HSE12 gives rock-salt PbSe [Fm-3m] ((110) plane strained biaxially by +2.4%, remaining dimensions unchanged) a calculated direct band gap of 1.085 eV, an energy relative to the unstrained structure of 12.11 meV atom⁻¹ and an average in-plane normal stress (+ tensile, − compressive) of 2.613 GPa. As measured, unstrained PbSe (rocksalt, Fm-3m) has a smallest direct gap of 0.29 eV (300 K, direct).
GGA-PBEsol predicts that GaLaLi2O4 [I-42m] has a calculated direct band gap of 4.305 eV.
r2SCANh gives ordered CaZnS1.25Se0.75 [P3m1] a calculated direct band gap of 2.429 eV.
evGW@r2SCAN gives SbTaO4 [I41/a] a calculated direct band gap of 3.950 eV. Experiment gives SbTaO4 (Pna21) a band gap of 3.7 eV (powder, diffuse reflectance).
HSE predicts that Ga2Zn2O5 [R3m] ((10-10) biaxial strain, ε = -3%) has a calculated direct band gap of 3.121 eV, an energy relative to the unstrained structure of 14.53 meV atom⁻¹ and an average in-plane normal stress (+ tensile, − compressive) of -7.088 GPa.
GGA-PBEsol predicts that BiRbSTe [R3m] (using the CsBiSTe cell parameters) has a calculated direct band gap of 1.304 eV.
PBEsol+D3(BJ) predicts that Ba3S2Te [P-3m1] has a calculated direct band gap of 1.590 eV.
HSE06+D3(BJ) predicts that SnKFI2 [P21/m] ((001) biaxial strain, ε = -1.5%) has a calculated direct band gap of 3.369 eV, an energy relative to the unstrained structure of 1.443 meV atom⁻¹ and an average in-plane normal stress (+ tensile, − compressive) of -0.530 GPa.
mTASK predicts that Mg2CdHg4S7 [R3m] has a calculated direct band gap of 1.229 eV.
HSE predicts that ordered CdBeS1.5Se0.5 [R3m] (uniaxial [1-100] strain of -1.5%, laterally clamped) has a calculated direct band gap of 2.587 eV.
rVV10 gives cyclohexasulfur (S) (under 1 GPa) a calculated direct band gap of 1.767 eV.
HSE gives Zr3GeO8 [P-43m] (using the Zr3SnO8 cell parameters) a calculated direct band gap of 5.558 eV.
WC gives Pb2TiO6 [P-31m] a calculated direct band gap of 0.396 eV.
HSE gives Na2TlPSe4 [I-42m] (at 4 GPa) a calculated direct band gap of 2.802 eV.
LDA gives SnPbK2Sb2 [P3m1] (using the K2PbSnAs2 cell parameters) a calculated direct band gap of 0.820 eV.
LDA gives YN [P63/mmc] a calculated direct band gap of 0.745 eV. When YN (Fm-3m) is measured, the smallest direct gap is 1.45 eV (powder, optical absorption edge).